Calculated properties

At the HSE06 with independent particles level, parascandolaite (KMgF3) (wavelength: 165) shows an absorption coefficient at 165 nm on HSE06's bands of 0 per μm, an electronic permittivity by independent particles on HSE06's bands of 1.97 and a Abbe number on HSE06's bands of 132.6. In the lab, it shows an electronic permittivity of 1.85 (single crystal, infrared reflectivity at room temperature).